Computed values

DFT-PBE predicts that WTeMoO₉ (P3m1) has a theoretical density of 5.525 g cm⁻³, an avg. NN distance rNN of 1.901 Å, an a of 5.387 Å, a c of 6.594 Å, an average nearest-neighbor distance around W (CN = 6) of 1.908 Å and an average nearest-neighbor distance around Te (CN = 6) of 1.904 Å. vdW-DF predicts that NbScSi₂(010) surface (Pmn2₁) (6.9 Å thick layer) (remark: doubtful) has an electron work function of 1.84 eV. optB88-vdW gives a neutral Se vacancy (next to 3 Ge) in GeSb₂Se₄ (R3m) (28-atom cell, μi = μi(pure element)) (remark: doubtful: it includes the strain energy of another functional's geometry) an E_form of 2.21 eV. r2SCAN+D3(BJ) gives a 2D slab of vanadium diselenide (P3̄m1) (2 monolayers) an electron work function of 5.18 eV. Experiment gives VSe2 (P-3m1) a work function of 5 eV (film, 1 layer, 300 K, synchrotron photoemission). DFT (LDA) gives TiHfSi₂ (P2₁/m) a DOS near EF (about ±0.2 eV) of 0.287 states/eV per atom. DFT-r2SCAN gives the (010) surface of In3PSb2 (Imm2) (20.1 Å film) (remark: doubtful: it includes the strain energy of another functional's geometry) an E_surf of 0.44 J m⁻². DFT-PBE gives beta-cobalt(111) surface (10.0 Å thick layer) (remark: doubtful: it includes the strain energy of another functional's geometry) an E_surf of 2.09 J m⁻². Measurements on Co (Fm-3m) find a mean surface energy of 2.282 J/m² (high temperature, near melting point). PBE+D3(BJ) gives a 2D slab of tetragonal tin monoxide (3 monolayers) a valence band maximum below the vacuum level of 4.27 eV. As measured, SnO (P4/nmm) has an ionisation energy of 4.65 eV (film, p-type, measured in air, photoelectron spectroscopy in air). DFT-PBEsol predicts that a B-on-C substitution (next to 3 Nb and 3 Ti) in Al₂Nb₃TiC₂ (P3m1) (1 of 8 replaced) (remark: doubtful: it includes the strain energy of another functional's geometry) has a substitution energy of 0.89 eV. DFT-PBEsol predicts that NiRuSi₄(112̄0) surface (R3̄m) (5.8 Å thick layer) has an avg. NN distance rNN of 2.319 Å, a separation of the film's two opposite outermost atomic planes of 3.969 Å and a minimum nearest-neighbour distance of 2.283 Å. DFT-PBE gives a neutral N vacancy (next to 1 Ge and 2 Si) in GeSi₅N₈ (I4̄) (supercell of 28 atoms) a mean outward relaxation of the nearest neighbours around the defect of -0.085 Å and a max. displacement of host atoms of 0.342 Å. AM05 gives a Zn-on-Ni substitution in Al₃NiCo (R3m) (doped with 25% zinc) a DOS near EF (about ±0.4 eV) of 0.748 states/eV per atom, a spin polarization near EF of -22.97 %, a net μ_spin per cell of 3.38 μB and a largest single-site spin moment (m_max) of 1.036 μB. DFT (LDA) predicts that Ge₄Si(001) surface (C2/m) (11.0-Å-thick slab passivated with hydrogen) has a conduction band minimum below the vacuum level of 3.66 eV. DFT-r2SCAN predicts that an In-on-Ge substitution in cubic magnesium germanide (1 of 8 replaced) (remark: doubtful) has a net μ_spin per cell of 0.407 μB and a largest single-site spin moment (m_max) of 0.072 μB. DFT-PBEsol predicts that In₆P₃SbAs₂(101̄0) surface (P31m) (19.2 Å thick layer) has an E_surf of 0.50 J m⁻². PBE+D3(BJ) gives Cl substituting for Se in SnSSe (P3m1) (under -1.2% of biaxial strain in the (0001) plane, 1 in 9) an a of 3.710 Å, a c of 6.014 Å, a doped-site bond distance d_avg, averaged over the 3 nearest neighbours of 2.775 Å and a relative change in volume per atom of 0.975 %. DFT-r2SCAN gives a neutral Nb self-interstitial in SbNbO₄ (Pna2₁) (supercell of 48 atoms) a max. displacement of host atoms of 0.872 Å. DFT (LDA) predicts that NbTa₂Si₆ (C222) (remark: doubtful: it includes the strain energy of another functional's geometry) has a ΔHf of -0.59 eV atom⁻¹. r2SCAN+D3(BJ) gives WZrGe₂Si₂ (Amm2) a DOS near EF (about ±0.2 eV) of 0.335 states/eV per atom. HSE06@PBE predicts that monoclinic indium monoselenide has a calculated band gap of 1.03 eV. Measurements on InSe (phase not stated) find a band gap of 1.3 eV (300 K). PBE+D3(BJ) gives a Cd-on-Ga substitution (next to 1 Ga and 3 S) in Ga₂SeS (P6̄m2) (1 of 16 replaced) a substitution energy of 1.07 eV. DFT-PBEsol predicts that a (010)-cut slab of Ba₂GeSi (approximately 8 Å thick, indexed in the ordered unit cell, with Pb on the outermost Si sites) has an avg. NN distance rNN of 3.002 Å, a vertical distance between the top and bottom atoms of 5.891 Å and a nearest-neighbor distance between a substituted site and the rest of the film of 2.713 Å. DFT-PBEsol predicts that zirconium silicon selenide(001) surface (P4/nmm) (16.7 Å thick layer) has a calculated band gap of 0.00 eV. PET-OMAD-S (machine-learned potential) gives vacancy-ordered double perovskite cesium tellurium chloride a ΔHf of -1.37 eV atom⁻¹.